Computed values

PBEsol+D3(BJ) gives Mg2InPN4 in Pmn21 (remark: doubtful: it includes the strain energy of another functional's geometry) a formation energy from the elements of -0.88 eV atom⁻¹.

HSE06 predicts that TaRh2B4 in Immm (uniaxial strain ∥ [001]: +1.5%, transverse dimensions constant) has a calculated band-gap energy of 0.00 eV.

HSE06 gives TaRhNi2 in I4/mmm (remark: doubtful: the average over energy may be far from the value at the Fermi level itself, and can even change the other way) an average DOS within approximately ±0.2 eV of the Fermi level of 0.338 states/eV per atom.

r2SCAN gives La2AuCuGe2 in P-6m2 a formation energy from the elements of -0.85 eV atom⁻¹.

rVV10 gives Ca2PdAgP2 in P-6m2 a volume of 21.0 Å^3/atom.

PBEsol predicts that Cd7SeTe6 in R3m has a hole eff. mass (directional harmonic avg.) of 0.135 mₑ, a G_VRH of 14.24 GPa, a polycrystalline Young's modulus (Hill) of 38.41 GPa, an elastic modulus C11 of 65.25 GPa and an elastic modulus C12 of 32.65 GPa.

r2SCAN gives zinc-blende BeS in F-43m (-0.75% biaxial strain in the (110) plane) a strain energy of 1.214 meV per atom and a direction-averaged in-plane stress σ_ip (positive for tension) of -1.714 GPa.

PBEsol predicts that AlPdAu6 in I4/mmm has a lowest optical phonon frequency at Γ (imaginary shown as negative) of 51.88 cm^-1.

PBEsol predicts that LaAuCo2 in R3m (remark: without LO-TO splitting) has a highest Γ-point phonon frequency of 247 cm^-1.

PBEsol predicts that RbRhSe2 in R-3m has a volume of 23.3 Å^3/atom.

PBEsol+DMFT predicts that Zr2TiAl in Fm-3m has a largest screened d-shell local moment in the paramagnetic phase of 1.094 μB, a largest instantaneous d-shell magnetic moment of 1.883 μB and a quasiparticle mass enhancement of 1.924.

PBEsol predicts that SrZn3Ag2 in P6/mmm (lattice parameters set to SrAu3Ag2 values) has a 300 K lattice-scattering resistivity in the basal plane of 19.35 μΩ·cm, a ρ_c (phonon-limited, 300 K) of 12.88 μΩ·cm, a λ_e-ph of 0.588 and an average distance an electron travels between collisions at 300 K of 7.279 nm.

LDA gives YGaN2 in I-42d (remark: doubtful) an electron band mass of 0.61 mₑ.

GFN1-xTB (tight binding) predicts that MnP-type NiSi in Pnma (remark: doubtful: it relaxed to a cell whose proportions differ from the given one's by over 8%) has a volume of 13.9 Å^3/atom. As measured, it has a volume of 12.09 Å³/atom (diffraction).

HSE12 predicts that ScPtCuIn in F-43m (remark: without LO-TO splitting) has a highest Γ-point phonon frequency of 231 cm^-1.

PBEsol0+SOC predicts that cadmium metaborate in Cccm has a calculated min. direct gap of 5.562 eV.

PBEsol gives Hg3SSe2 in Imm2 (remark: doubtful: two programs disagree under PBEsol; metallic, and in good metals electrons carry most of the heat; the lattice part leaves out scattering by electrons, so may be too high) a directionally averaged lattice thermal conductivity κ_L at 300 K of 0.991 W m-1 K-1 and a mean phonon thermal conductivity κ_ph at 300 K, excluding phonon-isotope scattering of 0.993 W m-1 K-1.

PBEsol predicts that Ba5Se4Te in Immm has an incompressibility of 38 GPa.

PBEsol gives Sc6In3PN2 in C2/m a formation energy from the elements of -1.16 eV atom⁻¹.

PBEsol predicts that LaFeCo2 in C2/m (remark: doubtful: it relaxed to a cell whose proportions differ from the given one's by over 8%) has a volume of 16.9 Å^3/atom.

PBE0 predicts that In2AlP2As in Cm has a calculated min. direct gap of 2.327 eV.

rVV10 predicts that InAlSSe in Pm has a volume of 26.4 Å^3/atom.

r2SCAN gives Lu3ScS8 in P1 a static dielectric constant of 12.1.

PBEsol predicts that B2PAs in Pmc21 has a volume of 12.5 Å^3/atom.

PBEsol predicts that InGa3P2Sb2 in P3m1 has an elastic Debye temperature θ_D of 285.2 K.

PBEsol+SOC gives Na3PSe3S in R3m a hole eff. mass (directional harmonic avg.) of 0.752 mₑ.

MACE-MPA-0 (machine-learned potential) gives Mg2Sn4Te2SSe3 in Cm an incompressibility of 37 GPa.

optPBE-vdW predicts that CaMg2As2O8 in P-3 has a formation energy from the elements of -2.27 eV atom⁻¹.

PBEsol predicts that Ba2CdWO6 in I4/m (at 6 GPa) has a volume of 13.8 Å^3/atom.

r2SCAN gives LiNaHgF6 in P312 (remark: without LO-TO splitting) a highest Γ-point phonon frequency of 425 cm^-1.

LDA gives SrMgCdN2 in I4mm a formation energy from the elements of -0.41 eV atom⁻¹.

PBEsol gives SnGe3S8 in P-4 an electron band mass of 0.45 mₑ.